Computed values

At the MACE-MPA-0 (machine-learned potential) level, V₂SeS (space group No. 12) shows an E_f of -0.69 eV/atom.
At the PBE+U level, LiCoHf₂F₁₁ (lithium cobalt hafnium fluoride) (space group No. 12) shows an atomic volume of 13.7 A^3/atom.
According to rSCAN, magnesium oxide (space group No. 216) has an atomic volume of 11.8 A^3/atom. In experiments on MgO (Fm-3m), the volume is 9.34 Å³/atom (diffraction).
According to PET-OMat-S (machine-learned potential), α-cobalt (space group No. 194) has an atomic volume of 10.8 A^3/atom. In the lab, it shows a volume of 11.08 Å³/atom (diffraction).
At the DFT (PBEsol) level, intermetallic Nb₂ZrRe (space group No. 10) (remark: without LO-TO splitting) shows a top zone-centre optical mode of 227 cm⁻¹.
At the DFT-LDA level, Co₃Ni₃Cd₂C₂ (cobalt nickel cadmium carbide) (space group No. 99) (ε_biax = +1% in the (110) plane) (remark: doubtful) shows an atomic volume of 10.8 A^3/atom.
According to DFT (PBEsol), In2BP2As (space group Imm2) has a lowest Γ-point phonon frequency excluding acoustic modes (imaginary reported as negative) of 65.31 cm⁻¹.
At the PBE0@PBE level, LaSbIn₂O₆ (space group No. 164) shows a calculated Eg^dir of 4.234 eV.
At the WC level, In₃NAs₂ (space group No. 44) (ε_biax = +2% in the (001) plane) shows an atomic volume of 24.0 A^3/atom.
According to MACE-MPA-0 (machine-learned potential), intermetallic TiNbRu₂ (space group No. 123) (remark: without LO-TO splitting) has a top zone-centre optical mode of 234 cm⁻¹.
At the DFT (PBE) level, KHTa₂O₆ (space group No. 146) shows an E_f of -2.25 eV/atom.
According to spline MEAM (force field), bcc molybdenum has an atomic volume of 15.9 A^3/atom. When it is measured, the volume is 15.58 Å³/atom (diffraction).
At the DFT (PBE) level, intermetallic PdPt₂Ni (space group No. 47) (-3.6% [010] uniaxial strain) shows a density of states within about 0.2 eV of the Fermi energy of 1.536 states/eV per atom, an avg. Fermi velocity vF of 2.713 10⁵ m/s, a spin polarisation near the Fermi level of -30.07 %, a maximum atom-resolved spin moment of 0.826 μ_B, an E_strain of 6.438 meV per atom and a uniaxial normal stress (compression negative) of -3.513 GPa.
According to DFT (PBE), SnSi₇ (tin silicide) (space group No. 160) (ε_biax = -2% in the (0001) plane) has a lattice strain perpendicular to the (0001) planes of 0.992 %.
According to B3LYP, Zn₃HgSTe₃ (space group No. 25) has a calculated band gap Eg of 1.74 eV.
According to DFT (PBE), WReO₆ (tungsten rhenium oxide) (space group No. 123) has a unit-cell edge length a of 5.374 Å, a c of 3.798 Å, a D_calc of 7.056 g/cc, an average nearest-neighbour interatomic distance of 1.886 Å, a smallest first-neighbour distance of tungsten of 1.899 Å and a maximum first-shell W–neighbour separation r_max of 1.921 Å.